Simulation summary

CuMg23Cd7InO32 in Cm, (100) surface / r2SCAN meta-GGA (remark: may be polar) / surface energy γ: 1.23 J m-2
CdS2 in P-421m / r²SCAN+rVV10 / total magnetic moment per atom: 0.00 μB per atom
double perovskite La2MgO6Ti / HSE06 hybrid DFT / calculated smallest direct band-gap energy E_g,dir: 4.94 eV / calculated band gap including spin-orbit coupling: 4.92 eV
CaS3Zr in R-3 / r2SCAN meta-GGA / ε_elec from r2SCAN: 6.23
Ba24In15AsP32 in P1 / HSEsol / theoretical density: 4.80 g/cm³
KO6Se2Tl3 in C2/m / HSE06 hybrid DFT / total magnetic moment per atom: 0.00 μB per atom
Bi2NTi2 in R-3m / r²SCAN+rVV10 / total magnetic moment per atom: 0.00 μB per atom
Ag4Al7GaNa4O16 in P1 / HSE06 hybrid DFT / ΔE_f: -2.23 eV/atom
In2NSr4(101) surface in I41/amd / r2SCAN meta-GGA / electron work function: 2.35 eV
AsMg9N3Sb2 in Cmmm / HSE06 hybrid DFT / calculated energy gap: 1.66 eV
TaRh in Pmma / r2SCAN meta-GGA / volume per atom: 15.7 A^3/atom
Ga24NbB7N32 in P1 / HSE06 hybrid DFT / ΔE_f: -0.53 eV/atom
delafossite CuGaO2 / r²SCAN+U+rVV10 / total magnetic moment per atom: 0.00 μB per atom
MAX-phase CGaMn2 / r2SCAN meta-GGA / volume per atom: 11.3 A^3/atom
B3C3Mg2 in P63/mcm / r2SCAN meta-GGA / incompressibility: 186 GPa
BaSrAs in R-3m / a learned potential, on slabs that it relaxed and DFT didn't / average surface energy of the equilibrium crystal shape from slabs relaxed with a machine-learned potential rather than DFT: 0.35 J m-2 / area fraction of the dominant facet family in the Wulff shape (MLIP-relaxed slabs, no DFT relaxation): 33 % / flatness of the equilibrium crystal shape from slabs relaxed with a machine-learning potential rather than DFT: 1.91 / elongation of the Wulff construction from slabs optimized with a machine learning interatomic potential but not with DFT: 1 / equilibrium morphology sphericity (slabs optimised by ML potential, not by DFT): 0.85
Ac6O12W(21-31) surface in R-3, against: Si / band alignment (HSE06, as a correction to r²SCAN+rVV10) (remark: about 0.3 eV more on a face of like energy) / electron barrier height Φ_e from Si at the most stable surface calculated with HSE06: 2.69 eV
NNb in Fm-3m / r2SCAN meta-GGA / volume per atom: 10.7 A^3/atom [experiment: volume = 10.50 Å³/atom (diffraction)]
HfMg in P-6m2 / r²SCAN+rVV10 / incompressibility: 69 GPa
Cu3PS2Se2 in Pc / r2SCAN meta-GGA / volume per atom: 18.7 A^3/atom
Ge14Mg13PSb27Zn in P1 / HSEsol / ΔE_f: -0.11 eV/atom
BaGaI3 in Pnma / HSE06 hybrid DFT / calculated energy gap: 2.59 eV
Br18Cs6NaPb5(01-1) surface in P-1 / r²SCAN+rVV10 (remark: perhaps lowered by a distortion) / surface energy γ: 0.26 J m-2
PSSe2Zn2 in C2/m / HSE06 hybrid DFT / total magnetic moment per atom: 0.00 μB per atom